Simulation summary

DFT-r2SCAN run on orthorhombic Cu2MgSiSe4 (Pmn2_1, no. 31) finished: B0 = 65 GPa
r2SCAN+U run on monoclinic MnSn(PO4)2 (P2_1/m, no. 11) finished: B0 = 44 GPa
DFT-PBEsol run on alpha-Ta5Si3 finished: B0 = 230 GPa
DFT-r2SCAN run on orthorhombic Sr3TeO4Br2 (Amm2, no. 38) finished: B0 = 36 GPa
r2SCAN+rVV10 run on tetragonal LiAlGeSe4 (I-4, no. 82) finished: B0 = 32 GPa
r2SCAN+U run on Li2Mo(PO4)2 (P-3) finished: B0 = 80 GPa
DFT-r2SCAN run on orthorhombic ThFeAl (Imma, no. 74) finished: B0 = 86 GPa
DFT-r2SCAN run on CsCl-type CsI finished: B0 = 12 GPa; vs measured: bulk modulus 11.89 GPa (CsCl structure, ultrasonic)
DFT-r2SCAN run on cubic W3Co3N (Fd-3m, no. 227) finished: B0 = 298 GPa
r2SCAN+rVV10 run on La2C2F (C2/m) finished: B0 = 70 GPa
DFT-r2SCAN run on cubic Co2ZnSi (Fm-3m, no. 225) finished: B0 = 214 GPa
DFT-r2SCAN run on Ni2O(PO4) (Pnma) finished: B0 = 159 GPa
r2SCAN+rVV10 run on rhombohedral Bi2TeS2 (R3m, no. 160) finished: B0 = 34 GPa
DFT-r2SCAN run on cubic Th3MgC (Pm-3m, no. 221) finished: B0 = 79 GPa
DFT-r2SCAN run on cubic SrVO3 finished: B0 = 198 GPa
DFT-r2SCAN run on tetragonal K5AgI4 (I4/mmm, no. 139) finished: B0 = 12 GPa
DFT-r2SCAN run on orthorhombic Sc2Ni3Ga5 (Cmc2_1, no. 36) finished: B0 = 121 GPa
DFT-r2SCAN run on orthorhombic CaMgZn (Amm2, no. 38) finished: B0 = 38 GPa
DFT-r2SCAN run on AgGaTe2 (I-42d) finished: B0 = 46 GPa; vs measured: bulk modulus 41.21 GPa (powder)
DFT-r2SCAN run on rocksalt SrPo finished: B0 = 31 GPa
DFT-r2SCAN run on trigonal Fe2Co3Si (P-3m1, no. 164) finished: B0 = 213 GPa
DFT-r2SCAN run on orthorhombic Ti4BeN2 (Cmcm, no. 63) finished: B0 = 196 GPa
r2SCAN+rVV10 run on trigonal Ca2SnCl6 (P-31m, no. 162) finished: B0 = 34 GPa
r2SCAN+rVV10 run on TeBrCl (P21/c) finished: B0 = 14 GPa
DFT-r2SCAN run on MoPt2-type WPt2 finished: B0 = 316 GPa
DFT-r2SCAN run on GaAl2P3 (Cc) finished: B0 = 89 GPa
DFT-r2SCAN run on tetragonal Na2GaH5 (I4_1/amd, no. 141) finished: B0 = 17 GPa
DFT-r2SCAN run on tetragonal Ti3Te2 (I4/mmm, no. 139) finished: B0 = 39 GPa
DFT-r2SCAN run on orthorhombic HfCrSi (Pnma, no. 62) finished: B0 = 134 GPa
DFT-r2SCAN run on orthorhombic K2PdAs2 (Cmcm, no. 63) finished: B0 = 23 GPa
DFT-r2SCAN run on orthorhombic CaPdSn (Pnma, no. 62) finished: B0 = 73 GPa
DFT-r2SCAN run on tetragonal Hf2Zr6Pd3Ag (P4/mmm, no. 123) finished: B0 = 126 GPa